rhombohedral B2PSb (R3m)
functional: DFT (PBEsol)
volume: 14.6 Å³/atom

trigonal ZrSnS2Se2 (P-3m1)
functional: DFT-LDA
remark: doubtful: it includes the strain energy of another functional's geometry
formation energy: -0.96 eV/atom

fluorite CaF2
functional: SCAN+rVV10
mean electron effective mass: 0.56 m_e

FeAu8 (I4/mmm)
functional: OFR2
density of states within about 0.2 eV of the Fermi level: 0.533 states/eV per atom
spin polarisation near the Fermi level: -49.71 %
largest spin moment on one atom: 3.104 μB

monoclinic Ti5Mg2 intermetallic (C2/m), +0.75% uniaxial strain parallel to [010]
functional: DFT (r2SCAN)
density of states within about 0.2 eV of the Fermi level: 1.232 states/eV per atom
energy relative to the unstrained cell: 0.077 meV/atom
uniaxial stress, positive in tension: 0.412 GPa

cubic NbPt3 intermetallic (Pm-3m)
functional: DFT (r2SCAN)
density: 17.95 g/cm³
mean distance to the nearest neighbour: 2.810 Å
lattice constant a: 3.974 Å
mean distance from the Pt site to its 12 nearest neighbours: 2.810 Å

gamma-MnO2 (C2/m)
functional: PBEsol+U
remark: not the ground state
calculated band gap: 0.67 eV
expt.: MnO2 (β): band gap = 0.26 eV (thermal gap from intrinsic conduction, intrinsic conductivity vs temperature)

monoclinic ordered NbAl0.5Ga0.5 (C2/c)
functional: DFT (r2SCAN)
volume: 16.7 Å³/atom

tetragonal Ti2PtSiGe (I4/m)
functional: HSEsol
calculated band gap: 0.00 eV

rhombohedral sodium bismuth silver chloride NaBiAg2Cl6 (R3), under 6 GPa
functional: hybrid DFT (HSE06)
volume: 22.6 Å³/atom

rhombohedral ordered Cd0.5Zn0.5Te (R3m), biaxial ε∥ = -2%, (0001) plane
functional: bond-order (force field)
volume: 29.9 Å³/atom

cubic Cu7Ag intermetallic (Fm-3m)
functional: EAM (force field)
remark: without LO-TO splitting
highest zone-center phonon frequency: 263 cm-1

orthorhombic YNiAg intermetallic (Pmma)
functional: DFT (PBEsol)
lowest optical phonon at the zone centre (negative if imaginary): 33.67 cm⁻¹

trigonal InAl3N2P2 (P3m1)
functional: LAK
hole mass (harmonic mean over directions): 0.440 m_e

InAu2Sb (P-1)
functional: DFT (r2SCAN)
density: 11.82 g/cm³
mean distance to the nearest neighbour: 2.803 Å
lattice constant a: 7.248 Å
lattice constant b: 7.302 Å
lattice constant c: 7.767 Å

Sn8GePb7 (P-4)
functional: AM05
density of states within about 0.4 eV of the Fermi level: 0.192 states/eV per atom

β-PbO (Pbcm)
functional: r2SCAN+D3(BJ)
volume: 19.4 Å³/atom
expt.: volume = 19.22 Å³/atom (diffraction)

tetragonal SrAuIn3 intermetallic (I4mm)
functional: TM
remark: doubtful: it includes the strain energy of another functional's geometry
formation energy: -0.43 eV/atom

hexagonal rubidium zinc phosphide RbZnP (P-6m2)
functional: BEEF-vdW
hole mass (harmonic mean over directions): 0.231 m_e
shear modulus (Hill average): 23.50 GPa
Young's modulus (Hill average): 57.05 GPa
elastic constant C11: 94.77 GPa
elastic constant C12: 24.75 GPa

trigonal Nb2VSe4Te2 (P3m1)
functional: r2SCAN+rVV10
volume: 24.2 Å³/atom

Zr4AlIn (Pmma)
functional: hybrid DFT (HSE06)
calculated band gap: 0.00 eV

tetragonal AgCuHgGeTe4 (I-4)
functional: DFT (r2SCAN)
formation energy: -0.14 eV/atom

hexagonal VCo7 intermetallic (P-6m2)
functional: SevenNet-l3i5 (machine-learned potential)
bulk modulus: 161 GPa

M'-fergusonite ErTaO4
functional: DFT (PBEsol)
density: 9.481 g/cm³
mean distance to the nearest neighbour: 1.978 Å
lattice constant a: 5.087 Å
lattice constant b: 5.415 Å
lattice constant c: 5.277 Å
β of the conventional cell: 96.73 °
expt.: a = 5.099 Å (300 K, synchrotron powder XRD, on the paper's own axes)

hexagonal magnesium mercury zinc selenide MgHgZnSe3 (P63mc), under 6 GPa
functional: DFT (r2SCAN)
hole mass (harmonic mean over directions): 0.323 m_e

orthorhombic barium lanthanum potassium sulfide BaLaKS3 (Cmcm), constrained to the BaLaAgS3 lattice
functional: hybrid DFT (HSE06)
calculated band gap: 2.20 eV

tetragonal MgPb4SSe4 (I4/m)
functional: SG4
remark: doubtful: the k-points may have missed a band edge, or a crossing of bands
calculated smallest direct gap: 0.818 eV

monoclinic WCo4Au4 intermetallic (Cm), constrained to the WCo4Rh4 lattice
functional: DFT (PBEsol)
net magnetic moment: 0.28 μB/atom

Co7Ge (Pmm2)
functional: MACE-MPA-0 (machine-learned potential)
shear modulus (Hill average): 75.46 GPa
Young's modulus (Hill average): 199.6 GPa
Poisson's ratio (Hill average): 0.323
longitudinal speed of sound in a polycrystal: 5.651 km/s
transverse speed of sound in a polycrystal: 2.891 km/s
elastic Debye temperature: 431.6 K

triclinic magnesium vanadium oxide Mg2V2O7 (P-1), +0.5% uniaxial strain parallel to [010]
functional: DFT (r2SCAN)
volume: 12.1 Å³/atom
expt.: unstrained Mg2V2O7 (P-1): volume = 12.13 Å³/atom (diffraction)

cubic Pd7Au intermetallic (Fm-3m)
functional: OFR2
density of states within about 0.2 eV of the Fermi level: 1.837 states/eV per atom

InGa3PSb3 (Amm2)
functional: DFT (r2SCAN)
remark: doubtful: the gap is so narrow that the bands may be inverted
hole mass (harmonic mean over directions): 0.071 m_e